DFT results

According to WC, TaW₄Ru₃ [Cmmm, #65] (on the lattice of TaW4Mo3) has a density of states within about 0.2 eV of the Fermi energy of 1.241 states/eV per atom.

According to HSE06, alpha-Si₃N₄ has a computed band-gap energy of 6.13 eV. In experiments on Si3N4 (P31c), the optical gap is 5.6 eV (powder, diffuse reflectance edge).

According to r2SCAN, WZrTi₂Si₈ [Amm2, #38] has a formation energy from the elements of -0.39 eV per atom.

According to r2SCAN, BaFeCrF₇ [C2/c, #15] has a max. atomic spin moment ms of 3.690 μ_B.